At the r2SCAN meta-GGA level, AlAsIn₂P₂ (space group #119) (ε_biax = -1.6% in the (001) plane) shows a strain energy per atom of 4.198 meV/atom and a half-trace of the in-plane stress tensor (compression negative) of -1.720 GPa.
According to PET-OMAD-S+D3(BJ) (machine-learned potential), AlSSi (space group #166) (under 4 GPa pressure) has a lattice thermal conductivity at 300 K, averaged over x, y and z of 14.87 W/mK, a κL perpendicular to c at 300 K of 18.88 W/mK, a c-axis κ_lat at 300 K of 6.851 W/mK and an average κL at 300 K (isotopically pure) of 15.01 W/mK.
At the DFT (PBEsol) level, AgBiNa₂ (space group #63) shows a computed energy gap of 0.4 eV.
According to DFT (PBEsol), BaSrAlNbO6 (space group F-43m) (remark: doubtful: the cell and its end members may not have kept one structure) has an alloy formation enthalpy from the Fm3̄m parent compounds Sr₂AlNbO₆ and Ba₂AlNbO₆ of 8.195 meV/atom.
At the DFT (PBEsol) level, AsCaP₃Pd₂ (space group #44) (ε_biax = -1.2% in the (001) plane) shows a strain energy per atom of 3.721 meV/atom and a half-trace of the in-plane stress tensor (compression negative) of -2.613 GPa.
At the DFT (PBEsol) level, CaCoRuGe2 (space group I-4m2) shows a formation energy of -0.5 eV per atom.
According to DFT (PBEsol), BW₂ (space group #140) (ε_biax = -0.75% in the (110) plane) (remark: without LO-TO splitting) has an ω_max(Γ) of 602 cm^-1.
At the Stillinger-Weber (force field) level, Hg₄SSeTe₂ (space group #160) shows a frequency of the lowest Γ-point optical mode (negative values denote imaginary frequencies) of 28.40 cm^-1.
At the r2SCAN meta-GGA level, AgAsIn₂Se₂ (space group #119) shows a formation energy of -0.5 eV per atom.
According to r2SCAN+rVV10, HfMo₂Te₈W (space group #5) has a frequency of the lowest Γ-point optical mode (negative values denote imaginary frequencies) of 55.76 cm^-1.
At the PET-MAD-S 1.6 (machine-learned potential) level, CMo₂N₂Zr (space group #156) (remark: without LO-TO splitting) shows an ω_max(Γ) of 631 cm^-1.
At the DFT (PBEsol) level, LaPtCu2 (space group R3m) shows a frequency of the lowest Γ-point optical mode (negative values denote imaginary frequencies) of 77.01 cm^-1.
At the DFT (PBEsol) level, CuIr (space group #221) shows a DOS near EF (about ±0.2 eV) of 1.730 states/eV per atom, a mean Fermi speed of 3.167 10⁵ m/s, a shear modulus (VRH average) of 60.42 GPa, an E_VRH of 168.8 GPa, a C11 of 284.6 GPa and a C12 of 266.2 GPa.
According to HSE06+BSE, CaHfO3 (space group R-3c) has a n(589 nm) with excitonic effects of 2.112.
According to BLYP, AuLa₂ (space group #71) has a formation energy of -0.4 eV per atom.
At the rVV10 level, HfTiSnS6 (space group R3) (remark: doubtful: the gap is so narrow that the bands may be inverted) shows an effective mass of electrons of 0.86 m0.
According to r2SCAN meta-GGA, AgAl₆La (space group #123) has a formation energy of -0.3 eV per atom.
According to HSE06+D3, BrI₂Sc (space group #12) has a mean distance d_avg of the 4 nearest atoms from the Sc site of 2.764 angstrom.
At the optB86b-vdW level, Li₂MgRb₂Se₄Zn (space group #21) shows a formation energy of -1.2 eV per atom.
According to DSH, MgTe (space group #216) (-1% uniaxial deformation along [110]) has a computed direct band gap of 3.683 eV. Measurements on unstrained MgTe (F-43m) find a band gap of 3.6 eV.
According to SevenNet-0 (machine-learned potential), VNb6In (space group Pm-3) (remark: without LO-TO splitting) has an ω_max(Γ) of 235 cm^-1.
At the DFT-LDA level, YCuIn5 (space group P4/mmm) shows a DOS near EF (about ±0.2 eV) of 0.441 states/eV per atom.
At the DFT (PBEsol) level, Au₂HgScSi₂ (space group #187) (ε_biax = +4.5% in the (0001) plane) shows a cell volume per atom of 19 Å³/atom.
According to PET-OMAD-S (machine-learned potential), Ba₂CaS₃ (space group #71) has a shear modulus (VRH average) of 26.93 GPa, an E_VRH of 67.62 GPa, a polycrystalline Poisson's ratio ν (Hill average) of 0.255, a longitudinal wave velocity of the polycrystalline aggregate of 4.551 km/s, a polycrystalline transverse sound velocity of 2.609 km/s and a θD from the mean sound velocity of 281.7 K.